Calculated properties

Compound  Space group  System  Functional  Remark  Result  measured
PdPtFe2  No. 10  point defect Ga_{Fe} (site 1 of 3), site fraction 1/16  HSE  doubtful: the cell isn't fully relaxed  average DOS within approximately ±0.4 eV of the Fermi level 0.299 states/eV per atom; degree of spin polarisation around E_F -39.74 %; total spin moment m_s of the cell 55.98 Bohr magnetons; maximum site-projected spin moment 3.659 Bohr magnetons  -
Bi2AlIn (110)  No. 122  thickness t = 4.6 Å  HSE  -  CBM depth below vacuum 3.46 eV  -
CaBiO3  P21/c  (010) surface, 6.0 Å film  r²SCAN  -  ionization energy 5.79 eV  -
SnGeO4  No. 47  -  r²SCAN  -  atomic volume 10.8 Å³ per atom  -
AlGa2InP4  No. 38  neutral point defect Al_{In} (site 1 of 2), cell size N_atoms = 32  r²SCAN  -  mean radial displacement of the defect's first coordination shell (positive outward) -0.136 Å; maximum displacement of a host atom from its unrelaxed position 0.141 Å  -
Al4NiYGe2 (11-20)  No. 166  thickness t = 6.1 Å  GGA-PBEsol  -  work function 4.29 eV  -
BaS  F-43m  -  BEEF-vdW  -  atomic volume 44.3 Å³ per atom  BaS (Fm-3m): volume = 32.58 Å³/atom (diffraction)
V2Hf3S10  No. 12  two-dimensional (2D) nanosheet, 1 monolayer  r²SCAN  -  computed band-gap energy 0.00 eV  -